According to DFT-PBEsol, BaAgZn<sub>2</sub> (space group R-3m, No. 166) has a phonon-limited resistivity at 300 K of 36.0 μΩ cm.
At the DFT-PBEsol level, KLiMgTe<sub>2</sub> (space group Cm, No. 8) shows a computed band gap of 1.80 eV.
According to DFT (r2SCAN), Ga<sub>3</sub>VO<sub>7</sub> (space group R3m, No. 160) ((11-20)-plane biaxial strain: +1%) has a volume of 12.0 Å³ per atom.
At the r2SCAN+SOC level, Cs<sub>3</sub>RbCu<sub>2</sub>P<sub>2</sub> (space group Pm, No. 6) shows a formation energy of -0.40 eV per atom.
As measured, unstrained HfSiO4 (I41/amd) has a thermal conductivity of 13.3 W/(m K) (polycrystal, 97.6% dense, 303 K, laser flash and hot disk) and a thermal conductivity of 11 W/(m K) (polycrystal, 295 K). At the DFT-PBEsol level, hafnon (hafnium orthosilicate) ((001)-plane biaxial strain: +3%) shows a lowest optical phonon at the zone centre (negative if imaginary) of 154.1 cm⁻¹, a mean lattice thermal conductivity at 300 K of 13.96 W/(m K), a lattice thermal conductivity across the c axis at 300 K of 12.20 W/(m K), a lattice thermal conductivity along the c axis at 300 K of 17.48 W/(m K) and a mean lattice thermal conductivity at 300 K with a single isotope of each element of 14.04 W/(m K).
According to DFT (LDA), Ga<sub>2</sub>AsP (space group Cmmm, No. 65) has a highest zone-centre vibration of the computed cell of 396.3 cm⁻¹ and an energy of mixing from GaAs and GaP in the P42/mnm structure of 3.247 meV/atom.
According to PET-OMat-S (machine-learned potential), Zn<sub>2</sub>InNO<sub>2</sub> (space group Cmc2<sub>1</sub>, No. 36) (remark: without LO-TO splitting) has a highest zone-center phonon of 571 cm⁻¹.
Experimentally, unstrained Ag2CdSiS4 (Pmn21) has a band gap of 2.56 eV (powder, diffuse reflectance). According to DFT (r2SCAN), Ag<sub>2</sub>CdSiS<sub>4</sub> (space group Pmn2<sub>1</sub>, No. 31) ([010], [100] shear strain component = +1.2%) has a computed smallest direct gap of 1.517 eV.
According to HISS, LiTe<sub>2</sub>S (space group Cm, No. 8) has a computed band gap of 0.00 eV.
According to HSE12s, NbCo<sub>5</sub> (space group Cmmm, No. 65) (remark: doubtful: the cell isn't fully relaxed) has a volume of 13.8 Å³ per atom.
At the DFT-PBEsol level, CaMg<sub>3</sub>SnN<sub>4</sub> (space group Cm, No. 8) (remark: without LO-TO splitting) shows a highest zone-center phonon of 695 cm⁻¹.
At the HISS level, TiMo (space group I4/mmm, No. 139) shows a density of states within about 0.2 eV of the Fermi level of 0.934 states/eV per atom.
According to hybrid DFT (HSE06), HfRh<sub>2</sub>Zn (space group P4/mmm, No. 123) has a formation energy of -1.02 eV per atom.
At the DFT (r2SCAN) level, Co<sub>4</sub>NiPtGa<sub>6</sub> (space group I4/mmm, No. 139) (remark: without LO-TO splitting) shows a highest zone-center phonon of 287 cm⁻¹.
At the PET-OMat-S (machine-learned potential) level, TaNb<sub>5</sub> (space group Cmmm, No. 65) shows a lowest optical phonon at the zone centre (negative if imaginary) of 108.1 cm⁻¹.
According to hybrid DFT (HSE06), AlIn<sub>3</sub>AsBi<sub>3</sub> (space group Pmm2, No. 25) has a volume of 33.9 Å³ per atom.
According to DFT-PBEsol, AgInSeTe (space group R3m, No. 160) has a formation energy of -0.24 eV per atom.
According to DFT (r2SCAN), RbSnGaF6 (space group P1) (remark: doubtful) has a formation energy of -2.79 eV per atom.
At the DFT (r2SCAN) level, Pb<sub>5</sub>Se<sub>4</sub>Te (space group R-3m, No. 166) ((0001)-plane biaxial strain: -2%) shows a lowest optical phonon at the zone centre (negative if imaginary) of 17.56 cm⁻¹.
According to HSE06+D3(BJ), antimony selenoiodide (SbSeI) (space group P6<sub>3</sub>mc, No. 186) has an electron effective mass of 1.11 electron masses.
According to TASK, Al<sub>4</sub>AsSb<sub>3</sub> (space group R3m, No. 160) has a computed smallest direct gap of 1.633 eV.
At the DFT (r2SCAN) level, Ni<sub>3</sub>In<sub>2</sub>Ge (space group P6/mmm, No. 191) (at the lattice parameters of Ni<sub>3</sub>In<sub>2</sub>Sn) shows a magnetic moment of 0.11 μB per atom.
At the DFT (r2SCAN) level, Sc<sub>3</sub>InN<sub>4</sub> (space group I4/mmm, No. 139) shows a lattice constant a of 4.547 Å, a lattice constant c of 9.123 Å, a density of 5.382 g/cm³, a mean distance to the nearest neighbour of 2.248 Å, a shortest distance from N to its first shell of neighbours of 2.203 Å and a longest distance from N to its first shell of neighbours of 2.358 Å.
At the DFT-PBEsol level, Ba<sub>2</sub>YAg<sub>5</sub>S<sub>6</sub> (space group C2/m, No. 12) shows a shortest distance from S to its first shell of neighbours of 2.372 Å and a longest distance from S to its first shell of neighbours of 3.239 Å.
At the hybrid DFT (HSE06) level, Rh<sub>2</sub>Cu<sub>3</sub> (space group I4/mmm, No. 139) (16 GPa) shows a density of states within about 0.2 eV of the Fermi level of 0.493 states/eV per atom, a spin polarisation near the Fermi level of -44.19 % and a largest spin moment on one atom of 0.965 μB.
At the DFT (r2SCAN) level, Ti3C (space group Immm) shows a lattice constant a of 3.082 Å, a lattice constant b of 4.172 Å, a lattice constant c of 9.083 Å, a density of 4.425 g/cm³ and a mean distance to the nearest neighbour of 2.093 Å.
In experiments on unstrained TiO (Fm-3m), the volume is 9.11 Å³/atom (diffraction). According to hybrid DFT (HSE06), ε-titanium monoxide ((10-10)-plane biaxial strain: -1.6%) has a volume of 9.9 Å³ per atom.
At the hybrid DFT (HSE06) level, SrBaBr<sub>2</sub> (space group R-3m, No. 166) shows a bulk modulus of 16 GPa.
According to PET-OMat-S (machine-learned potential), BaY3Pd (space group Pm-3m) has a bulk modulus of 41 GPa.
At the DFT (r2SCAN) level, Ca<sub>2</sub>IrPdZn (space group Cm, No. 8) shows a computed band gap of 0.00 eV.
According to DFT (r2SCAN), BaPdCuGa (space group R3m, No. 160) ((0001)-plane biaxial strain: +1.5%) has a strain normal to the (0001) plane of -0.694 %.
According to optB86b-vdW, Li<sub>2</sub>NaTa<sub>3</sub>O<sub>9</sub> (space group P-3m1, No. 164) (remark: doubtful: it includes the strain energy of another functional's geometry) has a formation energy of -2.78 eV per atom.